DFT results

When GaAl2As3 (P3m1) (+2.4% biaxial strain in the (0001) plane) is calculated with DFT (r2SCAN) (remark: without LO-TO splitting), the top optical phonon is 371 cm⁻¹.

When orthorhombic intermetallic Fe2PtNi (Pmmm, orthorhombic) (+0.8% biaxial strain parallel to (010)) is calculated with MACE-MPA-0 (machine-learned potential), the volume is 13.0 Å³ per atom.

When H2SO3 (P1) (on the lattice of H2SeO3) is calculated with r2SCAN+D3(BJ), the mean electron mass is 1.44 electron masses.

When hexagonal Pd2PtNiGe2 (palladium platinum nickel germanide) (P-6m2, hexagonal) is calculated with DFT (PBEsol), the energy of formation is -0.38 eV per atom.

When tetragonal vanadium(IV) oxide (P42/mnm, tetragonal) (keeping the NbO2 lattice) is calculated with SCAN, the calculated band gap is 0.00 eV. In experiments on unstrained VO2 (monoclinic M1, P21/c), the optical gap is 0.6 eV.

We ran DFT (PBEsol) on orthorhombic In6AlGaSe8 (indium aluminum gallium selenide) (Amm2, orthorhombic) and found that its calculated smallest direct gap is 0.383 eV.

We ran DFT (PBEsol) on monoclinic Ga3In3N4As2 (Cm, monoclinic) and found that its calculated band gap is 0.00 eV.

When tetragonal intermetallic TaWAl6 (P4/mmm, tetragonal) is calculated with DFT (r2SCAN) (remark: without LO-TO splitting), the top optical phonon is 379 cm⁻¹.

When trigonal In4Se3S (P-3m1, trigonal) (P-3m1 chemical order, 0% hetero-pairs) is calculated with PET-OMAD-S+D3(BJ) (machine-learned potential), the volume is 26.7 Å³ per atom.

When TlSe-type GaInSe2 (-0.75% biaxial strain parallel to (110)) is calculated with DFT (r2SCAN), the lattice constant a is 8.114 Å, the lattice constant c is 6.284 Å, the density is 5.499 g/cm³, the mean distance to the nearest neighbour is 2.608 Å, the shortest distance from Ga to its first shell of neighbours is 2.429 Å and the longest distance from Ga to its first shell of neighbours is 2.431 Å. As measured, unstrained GaInSe2 (I4/mcm) has a = 8.051, c = 6.317 Å (X-ray diffraction).

When tetragonal FeSr2O3F (P4/nmm, tetragonal) (spin polarisation off) is calculated with DFT (PBEsol), the volume is 12.9 Å³ per atom. As measured, FeSr2O3F (P4/nmm) has a volume of 13.95 Å³/atom (diffraction).

We ran DFT (LDA) on In2GaP3 (Imm2) (remark: without LO-TO splitting) and found that its top optical phonon is 371 cm⁻¹.

We ran AM05 on hexagonal intermetallic TiNbCo6 (P-6m2, hexagonal) and found that its net moment is 0.00 μB per atom.

When trigonal Al4TeSeS2 (P3m1, trigonal) (under 3 GPa pressure) is calculated with rVV10, the mean electron mass is 0.57 electron masses.

We ran DFT (PBEsol) on a sheet of WSSe (+1.2% biaxial strain in its plane) (remark: doubtful) and found that its electron affinity is 4.16 eV.

We ran EAM (force field) on tetragonal intermetallic CoFe3 (P4/mmm, tetragonal) (+1.5% biaxial strain parallel to (001)) and found that its energy relative to the unstrained cell is 2.721 meV/atom and its mean in-plane stress, positive in tension is 2.569 GPa.

When HfMoS3Te (P3m1) (-1% biaxial strain in the (0001) plane) is calculated with rev-vdW-DF2, the lattice constant a is 3.404 Å, the lattice constant c is 12.56 Å, the density is 6.562 g/cm³, the mean distance to the nearest neighbour is 2.532 Å, the shortest distance from Hf to its first shell of neighbours is 2.523 Å and the longest distance from Hf to its first shell of neighbours is 2.540 Å.

When monoclinic Hf2ZrTiN4 (hafnium zirconium titanium nitride) (Cm, monoclinic) is calculated with PET-OMat-S (machine-learned potential), the lowest optical phonon at the zone centre (negative if imaginary) is 121.3 cm⁻¹.

When trigonal Nb2VCN2 (P-3m1, trigonal) is calculated with LDA (VWN), the calculated band gap is 0.00 eV.

We ran AM05 on monoclinic Ge4SSeTe2 (Pm, monoclinic) and found that its volume is 24.2 Å³ per atom.

We ran SevenNet-l3i5 (machine-learned potential) on rhombohedral zinc zirconate (R3c, rhombohedral) and found that its volume is 12.2 Å³ per atom.

We ran MACE-MPA-0 (machine-learned potential) on trigonal Ge3Sb4 (P31c, trigonal) and found that its shear modulus (Hill average) is 6.55 GPa, its Young's modulus (Hill average) is 18.27 GPa, its elastic constant C11 is 37.27 GPa, its elastic constant C12 is 27.87 GPa, its elastic constant C13 is 20.17 GPa and its elastic constant C33 is 48.57 GPa.

When antifluorite sodium monoxide (+2.4% [111] uniaxial strain) is calculated with B3LYP, the calculated smallest direct gap is 3.641 eV.

When hexagonal WMo2N3 (tungsten molybdenum nitride) (P63/mmc, hexagonal) is calculated with DFT (r2SCAN), the lattice constant a is 2.850 Å, the lattice constant c is 17.14 Å, the density is 11.51 g/cm³, the mean distance to the nearest neighbour is 2.171 Å, the shortest distance from N to its first shell of neighbours is 2.170 Å and the longest distance from N to its first shell of neighbours is 2.195 Å.

When VAlO3 (R32) is calculated with SCAN (remark: doubtful: it includes the strain energy of another functional's geometry), the energy of formation is -3.01 eV per atom.

We ran hybrid DFT (HSE06) on trigonal ScAlN2 (scandium aluminum nitride) (P3m1, trigonal) (keeping the GaAlN2 lattice) and found that its calculated band gap is 3.77 eV.

We ran SevenNet-l3i5 (machine-learned potential) on monoclinic In8P5As3 (Pm, monoclinic) and found that its volume is 27.6 Å³ per atom.

When tetragonal Ba3Sc2O6 (barium scandium oxide) (I4/mmm, tetragonal) is calculated with DFT (PBEsol) (remark: doubtful), the lattice constant c is 21.17 Å.

We ran DFT (PBEsol) on Cd4SnSiO8 (C2/m) and found that its lattice constant a is 11.18 Å, its lattice constant b is 6.269 Å, its lattice constant c is 6.183 Å, its density is 6.625 g/cm³, its mean distance to the nearest neighbour is 1.975 Å and its β of the conventional cell is 123.1 °.

We ran DFT (PBE) on tetragonal K2LiFeH6 (potassium lithium iron hydride) (P4/mmm, tetragonal) and found that its density of states within about 0.2 eV of the Fermi level is 0.527 states/eV per atom, its spin polarisation near the Fermi level is -80.72 % and its largest spin moment on one atom is 2.388 μB.

We ran DFT (r2SCAN) on β-trisilicon tetranitride (-3% [1-100] uniaxial strain) and found that its calculated band gap is 4.81 eV. Measurements on unstrained Si3N4 (amorphous) find a band gap of 5.0 eV (stoichiometric).

When rhombohedral intermetallic W6Cr7 (R-3m, rhombohedral) (+1.5% biaxial strain parallel to (0001)) is calculated with DFT (PBE) (remark: doubtful: the average over energy may be far from the value at the Fermi level itself, and can even change the other way), the density of states within about 0.4 eV of the Fermi level is 1.093 states/eV per atom.